DFT results

formula & symmetry & functional & result & experimental value \\
\hline
Pd2Ga & No. 62 & r²SCAN+D4 & lattice constant a 5.510 Å; lattice constant b 4.047 Å; lattice constant c 7.776 Å & a = 5.493, b = 4.064, c = 7.814 Å (diffraction, on the paper's own axes) \\
tetragonal CeVO4 & No. 141 & PBE0 & lattice constant a 7.399 Å; lattice constant c 6.476 Å & a = 7.398, c = 6.498 Å \\
PbCu2O2 & No. 15 & r²SCAN0 & lattice constant a 8.193 Å; lattice constant b 8.399 Å; lattice constant c 5.943 Å; cell angle β 132.42 degrees & a = 8.223, b = 8.289, c = 6.015 Å (diffraction, on the paper's own axes) \\
KInS2 & No. 15 & revPBE+D3 & lattice constant a 10.959 Å; lattice constant b 10.961 Å; lattice constant c 14.929 Å; cell angle β 98.29 degrees & - \\